Computed values

- YScSi2O7 [C2], +3.6% shear strain between [010] and [100]: DFT-PBEsol mean nearest-neighbor separation 1.733 Å, shortest Sc–neighbor distance in the first coordination shell 2.076 Å, maximum first-shell bond length around scandium 2.151 Å
- TaWS2Se2 [P3m1], +1% biaxial strain in the (0001) plane: PBE+D3(BJ) mean atomic volume 20 Å³/atom
- ordered In0.25Sc0.25Al0.5N [P3m1], +2% biaxial strain in the (10-10) plane: DFT-r2SCAN electron band mass 0.29 m₀
- SnSrHf2O6 [P4/mmm]: DFT-PBEsol electron band mass 0.62 m₀
- ZnTe [R3m]: DFT-PBE mean atomic volume 29 Å³/atom [experimental value: ZnTe (F-43m): volume 28.22 Å³/atom (diffraction)]
- tin(IV) sulfide (SnS2) [I-42d]: PBE+D3(BJ) mean atomic volume 26 Å³/atom
- GdLiAl3 [I4mm]: MACE-MPA-0 (machine-learned potential) mean atomic volume 19 Å³/atom
- VNbO4 [Cmmm]: AM05 magnetic moment per atom 0.3 Bohr magnetons per atom
- ScGaO3 [C2/m]: rSCAN (remark: doubtful: it includes the strain energy of another functional's geometry) ΔHf -2.9 eV per atom
- LiBiZrTiO6 [Cm]: DFT-PBE mean atomic volume 15 Å³/atom
- Ca2PbCl6 [P-3m1]: SevenNet-0 (machine-learned potential) isotropic shear modulus μ (Hill approximation) 10.57 GPa, Hill-averaged Young's modulus 28.97 GPa, elastic stiffness constant C11 50.02 GPa, elastic stiffness constant C12 27.50 GPa, elastic stiffness constant C13 33.73 GPa, elastic stiffness constant C33 45.46 GPa
- Pb3ZrNb2O9 [Pm]: MACE-MPA-0 (machine-learned potential) isotropic shear modulus μ (Hill approximation) 35.55 GPa, Hill-averaged Young's modulus 95.57 GPa
- NaGaSe2 [I4/mcm], on the lattice of NaGaTe2: HSE06@PBE theoretical direct band gap 2.270 eV
- Ir6AgNi [P-6m2]: revTPSS density of states within about 0.2 eV of the Fermi energy 1.480 states/eV per atom, near-EF spin polarization -20.86 %, maximum local spin moment 0.776 μ_B
- Ti2N2O [Cmc21]: PET-OMAD-S (machine-learned potential) mean atomic volume 16 Å³/atom
- hafnium orthosilicate (HfSiO4) [P2_1], -2% biaxial strain in the (001) plane: DFT-PBEsol (remark: doubtful) directional harmonic mean hole mass ⟨1/mh*⟩⁻¹ 3.434 m₀
- ordered SnPb2Se1.5Te1.5 [Cm]: MACE-MPA-0 (machine-learned potential) ΔHf -0.4 eV per atom
- Na3V6N11 [P4bm], -3% uniaxial strain along [100]: r2SCAN+D3(BJ) electron band mass 1.96 m₀
- molybdenum ditelluride (MoTe2), atomically thin sheet: DFT (LDA) ΔHf -0.2 eV per atom
- PbHgSeTe [P3m1]: MACE-MPA-0 (machine-learned potential) mean atomic volume 39 Å³/atom
- FeCoB2 [Pmc21], -3.6% biaxial strain in the (001) plane, other dimensions held: SCAN magnetic moment per atom 0.3 Bohr magnetons per atom
- Hf5SiN8 [F-43m]: DFT-PBE lowest Γ-point phonon frequency excluding acoustic modes (imaginary reported as negative) 42.48 cm^-1, birefringence (ne − no) 0.000
- ordered Sn0.375Ge0.625 [Cm]: DFT-PBE density of states at the Fermi energy 0.054 states/eV per atom
- CsKMgSe2 [P-4m2]: DFT-r2SCAN (remark: doubtful) directional harmonic mean hole mass ⟨1/mh*⟩⁻¹ 1.512 m₀